DFT results

At the PBE+D3(BJ) level, 2H-WSe2 (space group No. 194) shows a unit cell dimension a of 3.277 Å and a unit cell dimension c of 12.77 Å. When it is measured, a = 3.29, c = 12.95 Å (hexagonal).
According to MACE-MPA-0 (machine-learned potential), ordered Hf2TiSi0.5Ge0.5O8 (space group No. 47) has an enthalpy of formation of -3.14 eV atom⁻¹.
At the DFT (PBE) level, K2Mg5Sn3 (space group No. 139) shows a density of electronic states g(E) within roughly 0.4 eV on either side of the Fermi level of 0.256 states/eV per atom.
At the DFT (PBE) level, the (10-10) surface of wurtzite ZnSe (space group P63mc) (6.9 Å film) shows an ionization potential of 5.62 eV. When ZnSe (F-43m) is measured, the ionisation energy is 6.76 eV.
According to PET-OMat-S (machine-learned potential), TaNSe (space group No. 129) has a bulk modulus K of 167 GPa.
At the PET-OMAD-S (machine-learned potential) level, the (010) surface of AgTlSe (space group Pnma) (9.4 Å film) shows a surface energy of 0.31 J m-2.
According to WC, the (110) surface of zinc-blende BP (thickness t = 8.0 Å) has an electron affinity of 4.97 eV.
According to HSE06@PBE, a neutral Ga-on-Al antisite (site 1 of 3) in GaAl3N4 (space group Pm) (32-atom cell) has a calculated largest gap near EF of 4.798 eV and a calculated HOMO-LUMO gap of 4.798 eV. Experimentally, GaAl3N4 (alloy, P63mc) has a band gap of 5.2 eV (film, doped, 295 K, photoluminescence).
According to DFT (PBE), a Sn-on-Nb substitution (Sn_Nb) in ordered LiTa0.5Nb0.5O3 (space group No. 146) (1 in every 4 substituted) has a calculated largest gap near EF of 3.442 eV and a calculated HOMO-LUMO gap of 0.000 eV.
At the rev-vdW-DF2 level, a sheet of GeBiSbSe4 (space group R3m) (1 layer) (remark: doubtful) shows a work function of 5.01 eV.
At the MACE-MPA-0 (machine-learned potential) level, the (100) surface of CuBiOTe (space group P4/nmm) (6.0 Å film) shows a surface energy of 0.31 J m-2.
According to DFT-LDA, the (110) surface of ordered W0.5Mo0.5N (space group No. 25) (thickness t = 5.0 Å) has a work function of 3.79 eV.
According to AM05, Sn3PbSe4 (space group Pm-3m) has an excess enthalpy over a mechanical mixture of Fm-3m PbSe and Fm-3m SnSe of 6.083 meV/atom.
At the DFT (PBE) level, the (10-10) surface of TlIn (space group No. 166) (thickness t = 4.0 Å) shows a mean NN distance of 3.129 Å, a z_max − z_min of the slab's atomic positions of 3.717 Å and a shortest interatomic distance d_min of 3.086 Å.
At the HSE06 hybrid DFT level, the (100) surface of FeTa2O6 (space group P42/mnm) (7.2 Å film) shows an electron affinity of 4.65 eV.
At the rVV10 level, a two-dimensional structure of ordered W0.5Mo0.5O3 (space group No. 6) (2-layer) shows a mean NN distance of 1.791 Å, a separation of the outermost nuclei along the surface normal of 13.57 Å and an average interlayer spacing of 7.153 Å.